[PBEsol+D3(BJ)] ordered Cd0.5Zn0.5O (P-4m2, #115), substitutional Hg on the Zn site (Hg_Zn), 1 out of 8 (remark: doubtful: it includes the strain energy of another functional's geometry): substitution energy = 2.49 eV
[M06-SX] Ga2Al2TeSeS2 (Pm) (remark: doubtful: it includes the strain energy of another functional's geometry): energy of mixing from GaAlTeS and GaAlSeS in the P3m1 structure = 2.328 meV/atom
[PBEsol] Cd3Hg2ZnS6 (P3m1), neutral Hg vacancy (site 2 of 2), 48-atom cell, from the pure elements (remark: doubtful): formation energy = 2.32 eV
[r2SCAN] SnAlRu3Y (P-6m2, #187), substitutional Ga on the Al site (Ga_Al), 1 out of 6: lattice constant a = 5.582 Å, lattice constant c = 4.034 Å, mean distance from the doped site to its 6 nearest neighbours = 2.539 Å, change in volume per atom = -0.002 %
[PBEsol] NbRb2Br2I4 (C2/m, #12), substitutional Te on the I site (Te_I) (3-fold site), 1 out of 16: density of states within about 0.4 eV of the Fermi level = 0.640 states/eV per atom
[LDA] WMoS2Te2 (Pm), neutral W-on-Mo antisite (site 1 of 2), 24-atom cell: calculated widest gap near the Fermi level = 0.561 eV, calculated gap between filled and empty levels = 0.561 eV
[HISS] M-TaYO4: calculated widest gap near the Fermi level = 6.566 eV, calculated gap between filled and empty levels = 6.566 eV [measured: optical gap = 5.0 eV (single crystal, absorption edge from Tauc plots of polarized transmittance)]
[PBEsol] BaMgPdAl (R3m), (11-20) surface, 6.7 Å film: surface energy = 0.82 J/m²
[HSE06] Mg4N2HF (Imma, #74): volume = 11.0 Å³ per atom
[PET-OMat-S (machine-learned potential)] In4KRb3Sb4H4 (R3m, #160): elastic Debye temperature = 167.5 K
[HSE06] InPdU (P-62m, #189): density of states within about 0.4 eV of the Fermi level = 0.475 states/eV per atom, spin polarisation near the Fermi level = 10.83 %, largest spin moment on one atom = 2.069 μB [measured: ordered moment = 1.5 μB (ZrNiAl type, single crystal, for U, square-up +-++- structure below 8.5 K, neutron diffraction)]
[HSE03] Pd3Rh2 (R-3m, #166), (0001) face, slab thickness = 11.1 Å: calculated band gap = 0.00 eV
[HSE06] CdPb3SSe3 (P1, #1), substitutional Ga on the Cd site (Ga_Cd), 1 out of 4 (remark: doubtful: it includes the strain energy of another functional's geometry): substitution energy = 0.91 eV
[MACE-MPA-0 (machine-learned potential)] AlCoLa2O6 (R-3, #148), (11-20) face, slab thickness = 10.7 Å: surface energy = 0.81 J/m²
[rVV10] MgTe (R-3m, #166), 2D sheet, 2 monolayers: cleavage energy = 0.27 J/m²
[PBEsol] AgPt2 (P2_1/m, #11): volume = 15.4 Å³ per atom
[HSE06] ScAsSe (Pnma, #62): calculated widest gap near the Fermi level = 0.412 eV, calculated gap between filled and empty levels = 0.412 eV
[HSE06] Sc2Ti2Sn2N (I4/mmm): calculated band gap = 0.00 eV
[HSE06] FrAlGe (P4/nmm), (100) surface, 10.8 Å film (remark: doubtful: the average over energy may be far from the value at the Fermi level itself, and can even change the other way): density of states within about 0.2 eV of the Fermi level = 0.109 states/eV per atom
[r2SCAN] CaAs2 (Pnma), (001) surface, 10.4 Å film: work function = 3.50 eV
[PBEsol] Mg4Te3SO16 (P-43m, #215): formation energy = -1.57 eV per atom
[r2SCAN] CsBr2 (C2/m, #12): bulk modulus = 10 GPa
[PBEsol] Cu3Ba3Si2 (R-3m, #166): density of states within about 0.4 eV of the Fermi level = 0.384 states/eV per atom
[PBEsol] In4ZrSc5 (P4/mmm, #123), (101) face, slab thickness = 9.7 Å: work function = 3.58 eV
[vdW-DF] Ni8Ir2Fe (C2/m, #12), (110) face, slab thickness = 3.4 Å (remark: doubtful: it includes the strain energy of another functional's geometry): surface energy = 2.44 J/m²
[r2SCAN+rVV10] stannite SnHgCu2Te4, substitutional Cr on the Sn site (Cr_Sn), 1 out of 4 (remark: doubtful: the moment doesn't fit the electron count, so bands are partly filled on this k-mesh): net spin moment of the cell = 2.211 μB, largest spin moment on one atom = 3.367 μB
[PBEsol] CdLiBO3 (P-1, #2): volume = 10.9 Å³ per atom [measured: volume = 10.99 Å³/atom (diffraction)]
[GAM] NiCdC2O6 (R-3, #148), substitutional Co on the Ni site (Co_Ni), 1 out of 7: net spin moment of the cell = 15 μB, largest spin moment on one atom = 2.642 μB
[PBEsol+DMFT] Pd7Fe2 (Fmmm, #69): largest lasting moment of a d shell in the paramagnet = 2.979 μB, largest instantaneous moment of a d shell = 3.092 μB
[WC] Al4CdSb4S (R3m, #160), (11-20) face, slab thickness = 8.7 Å: electron affinity = 3.88 eV
[PBEsol] V2Ta2Si4AsP3 (I4mm, #107): formation energy = -0.62 eV per atom
[HSE06] Ag4Ga4Se7S (P1): volume = 24.8 Å³ per atom